First-principles data

| formula | space group | system | functional | remark | computed E$_{g}$^dir [eV] | observed |
|---|---|---|---|---|---|---|
| ordered CuIn$_{0.5}$Al$_{0.5}$O$_{2}$ | No. 10 | -1.6% biaxial strain parallel to (001) | PBE | - | 1.061 | - |
| ordered MoS$_{0.5}$Se$_{1.5}$ | No. 156 | +1% biaxial strain parallel to (0001) | HSE06@PBE | - | 1.574 | - |
| wurtzite InN | No. 186 | uniaxial strain ε = -1.5% along [0001] | HSE06 | doubtful: the step to a band edge, which was taken from another method's bands, may not hold here | 0.430 | unstrained InN (P63mc): band gap 0.67 eV (direct) |
| InGa2P3 | I-4m2 | - | PBEsol | - | 1.149 | - |
| H2HgSiO4 | Pmc21 | - | SCAN | - | 1.056 | - |
| InAuS$_{3}$ | No. 9 | +1.5% biaxial strain parallel to (001) | PBEsol | - | 1.503 | - |
| tetragonal BaTiO$_{3}$ | No. 99 | - | PBEsol0 | - | 4.284 | smallest direct gap 3.05 eV (298 K, optical absorption) |
| rhombohedral In$_{2}$O$_{3}$ | - | -1.5% biaxial strain parallel to (0001) | PBE | - | 1.253 | unstrained In2O3 (Ia-3): band gap 2.7 eV |
| AlB$_{2}$N$_{3}$ | No. 36 | P = 16 GPa | HSE06@PBE | - | 6.098 | - |
| ilmenite-type MgSnO$_{3}$ | - | -1.5% biaxial strain parallel to (0001) | GLLB-SC | - | 5.667 | - |
| Ga$_{2}$AlAs$_{3}$ | No. 119 | uniaxial strain ε = +2% along [110] | HSE06@PBE | - | 1.197 | - |
| Y$_{3}$InN$_{4}$ | No. 166 | ε$_{biax}$ = +2.4% in the (0001) plane, all other strains zero | PBE | - | 1.625 | - |
| ordered LiCl$_{0.5}$Br$_{0.5}$ | No. 156 | -1% biaxial strain parallel to (0001) | GW (G₀W₀@PBEsol) | - | 7.673 | - |
| SnO | - | ultrathin sheet, uniaxial ΔL/L$_{0}$ = +1.6% along the in-plane direction orthogonal to a shortest lattice vector | RPBE | - | 2.909 | - |
| HfSe$_{2}$ | - | ultrathin sheet, constrained to the TiSe$_{2}$ lattice | HSEsol | - | 1.859 | - |
| PbSi$_{3}$C$_{4}$ | No. 156 | uniaxial strain ε = +1.5% along [11$\bar{2}$0] | PBEsol | doubtful: the gap is so narrow that the bands may be crossed or inverted | 1.096 | - |
| ordered W$_{0.25}$Mo$_{0.75}$STe | No. 6 | -3% biaxial strain parallel to (001) | PBE | - | 0.861 | - |
| Sb2OSe2 | P4/nmm | - | B3LYP | doubtful: the step to a band edge, which was taken from another method's bands, may not hold here | 0.614 | - |
| 2H-SiC | - | uniaxial strain ε = -1.5% along [0001] | GW (G₀W₀@PBE) | - | 4.840 | unstrained SiC (cubic, F-43m): smallest direct gap 6.0 eV (300 K) |
| ordered ZnSn$_{0.5}$Ge$_{0.5}$O$_{3}$ | No. 146 | P = 12 GPa | PBE | - | 2.155 | - |
| MgO | No. 225 | - | PBE | - | 4.490 | band gap 7.77 eV |
| HfWO$_{5}$ | No. 26 | constrained to the TiWO$_{5}$ lattice | HSEsol | - | 4.397 | - |
| BaSnHf$_{2}$O$_{6}$ | No. 123 | - | SCAN | - | 3.483 | - |
| ordered BaHf$_{0.5}$Zr$_{0.5}$O$_{3}$ | No. 123 | constrained to the Pb$_{2}$HfZrO$_{6}$ lattice | HSE06@PBE | - | 5.199 | - |
| ordered Cd$_{0.5}$Zn$_{0.5}$O | No. 26 | uniaxial strain ε = +2% along [001] | mBJ | - | 1.768 | - |
| ordered Mg$_{0.25}$Cd$_{0.25}$Zn$_{0.5}$O | No. 6 | - | GW (G₀W₀@PBEsol) | - | 1.717 | - |
| Cs$_{2}$SiF$_{6}$ | No. 225 | - | PBE+D3(BJ) | - | 7.038 | - |
| cubic PbHfO3 | Pm-3m | - | HSE06 | - | 3.509 | PbHfO3 (perovskite, Pbam): band gap 3.4 eV (optical measurement) |
| NaBiHf2O6 | Fm-3m | - | r²SCAN | - | 1.413 | - |
| LuTaO$_{4}$ | No. 115 | P = 5 GPa | HSE06@PBE | - | 4.951 | - |
| ZnTe | F-43m | +2% biaxial strain in the (111) plane | HSE06 | - | 1.567 | unstrained ZnTe (F-43m): band gap 2.39 eV (2 K) |
| CdZnSSe | P3m1 | +1.2% uniaxial strain along [0001] | HSEsol | - | 1.531 | Cd0.5Zn0.5S0.5Se0.5 (wurtzite, P63mc): band gap 2.45 eV (film, 300 K, optical transmission) |